Calculated properties

Task: estimate the WC result for YBiCu₂Te₄ [P2/m, #10].
Answer: computed band gap 1.08 eV

Task: estimate the r²SCAN result for SnGe4Pb [P3m1].
Answer: volume 27.8 Å³/atom

Task: estimate the TM result for Sc₂Cu₂In [P4/mbm, #127] (remark: doubtful: the cell isn't fully relaxed).
Answer: energy of formation -0.37 eV/atom

Task: estimate the WC result for CdSiP₂ [I4̄2d, #122] (ε_[110] = -1.6%, uniaxial).
Answer: hole mass (harmonic mean over directions) 0.277 m_e
In the lab, unstrained CdSiP2 (chalcopyrite, I-42d) shows a hole mass of 0.7 m_e.

Task: estimate the r²SCAN result for PtIn₂GeO₆ [R3, #146] (ε_[0001] = +3.6%, uniaxial).
Answer: lattice constant a 5.321 Å, lattice constant c 14.73 Å, density 8.187 g/cm³, mean distance to the nearest neighbour 2.007 Å, shortest distance from Ge to its first shell of neighbours 1.908 Å and longest distance from Ge to its first shell of neighbours 1.989 Å

Q: What does r²SCAN give for CuNbO₃ [C2/m, #12] (ε_[001] = +0.5%, uniaxial)?
A: The longest distance from Cu to its first shell of neighbours is 1.870 Å and the mean transverse strain is -0.053 %.

Task: estimate the r²SCAN result for ordered Al₁.₅Ga₀.₅Se₃ [Cm, #8] (under biaxial strain of -1.5% in the (001) plane).
Answer: volume 27.2 Å³/atom

Q: What does r2SCAN+rVV10 give for VWO₄ [Pmc2₁, #26]?
A: The density of states within about 0.4 eV of the Fermi level is 0.258 states/eV per atom, the spin polarisation near the Fermi level is 39.02 % and the largest spin moment on one atom is 1.505 μB.

Q: What does HSEsol give for GeC [P63/mmc] (-3.6% uniaxial strain along [0001])?
A: The computed smallest direct gap is 0.891 eV.

Task: estimate the TPSS result for brookite TiO₂ [Pbca, #61].
Answer: median energy of the optical transitions 5.091 eV

Q: What does r²SCAN give for CaCo₃CuB [P6/mmm, #191]?
A: The density of states within about 0.4 eV of the Fermi level is 0.742 states/eV per atom, the spin polarisation near the Fermi level is -59.75 % and the largest spin moment on one atom is 1.083 μB.

Task: estimate the HISS result for Na2SiMoN4 [I-4] (+4.5% biaxial strain in the (001) plane) (remark: doubtful).
Answer: hole mass (harmonic mean over directions) 1.828 m_e

Q: What does GGA-PBEsol give for CaYPd2As2 [P-3m1]?
A: The energy of formation is -1.10 eV/atom.

Q: What does SevenNet-0 (machine-learned potential) give for TaNbAsP [Cm, #8] ([100], [010] shear strain component = +3%)?
A: The energy relative to the unstrained cell is 2.880 meV/atom and the shear stress is 1.824 GPa.

Task: estimate the r2SCAN+D3(BJ) result for MoSeTe [Pm, #6].
Answer: density of states within about 0.4 eV of the Fermi level 0.279 states/eV per atom

Task: estimate the OFR2 result for Re₂Ti₂S₃Te₅ [P3m1, #156].
Answer: density of states within about 0.4 eV of the Fermi level 0.662 states/eV per atom

Q: What does PET-OMat-S (machine-learned potential) give for Nb₃Cr₂ [P4/mmm, #123]?
A: The elastic constant C44 is 16.66 GPa, the Poisson's ratio (Hill average) is 0.420, the longitudinal speed of sound in a polycrystal is 5.371 km/s, the transverse speed of sound in a polycrystal is 1.990 km/s and the elastic Debye temperature is 268.9 K.

Q: What does HSE12s give for BaBiO3 [Pm-3m] (at 2 GPa)?
A: The computed band gap is 0.00 eV.

Q: What does r²SCAN give for WMg₆ [Fm3̄m, #225]?
A: The bulk modulus is 57 GPa.

Task: estimate the GGA-PBEsol result for CdAl4P4Te [R3m] (on the lattice of CdAl4P4Se) (remark: doubtful: the gap is so narrow that the bands may be crossed or inverted).
Answer: computed smallest direct gap 0.924 eV

Q: What does rev-vdW-DF2 give for Tl₂TeS₄ [C2/m, #12]?
A: The lowest optical phonon at the zone centre (negative if imaginary) is -75.94 cm⁻¹.

Q: What does MACE-MPA-0 (machine-learned potential) give for BaNb₆O₁₆ [Amm2, #38]?
A: The lowest optical phonon at the zone centre (negative if imaginary) is -266.9 cm⁻¹.

Task: estimate the MEAM (force field) result for Mn₂FeCo [Amm2, #38] ((001) plane strained biaxially by +1%, remaining dimensions unchanged).
Answer: energy relative to the unstrained cell 2.604 meV/atom and mean in-plane stress, positive in tension 3.421 GPa

Task: estimate the HSE06+D3(BJ) result for CuSnBi [R3̄m, #166].
Answer: computed band gap 0.00 eV

Task: estimate the r²SCAN result for V₃WSi₂C₆ [P3m1, #156].
Answer: density 5.683 g/cm³, mean distance to the nearest neighbour 1.919 Å, lattice constant a 3.124 Å, lattice constant c 16.07 Å and mean distance from the V site to its 4 nearest neighbours 1.947 Å

Q: What does SG4 give for Hg₂SiSe₄ [I4̄2m, #121] (at the lattice parameters of Hg₂SiS₄)?
A: The bulk modulus is 52 GPa.

Task: estimate the MVS result for PtPdGeSi [P4mm, #99].
Answer: density of states within about 0.2 eV of the Fermi level 0.179 states/eV per atom and mean Fermi velocity 8.110 10⁵ m/s

Task: estimate the GGA-PBEsol result for SrPdFeAl₅ [Imm2, #44] (remark: without LO-TO splitting).
Answer: top optical phonon 433 cm-1

Q: What does rVV10 give for CSe2 [Pa-3] (at 3 GPa) (remark: without LO-TO splitting)?
A: The top optical phonon is 1241 cm-1.

Q: What does HSE give for Mn4N [Pm-3m] (remark: doubtful)?
A: The net moment is 0.08 μB/atom.
Measurements on it find a saturation moment per atom of 0.22 μB.

Task: estimate the revPBE0 result for Li₂UO₄ [Cmmm, #65] (remark: doubtful: it relaxed to a cell whose proportions differ from the given one's by over 8%).
Answer: elastic Debye temperature 282.6 K

Task: estimate the GGA-PBEsol result for Cr3FeCo4 [I4/mmm] (remark: doubtful).
Answer: energy of formation 0.00 eV/atom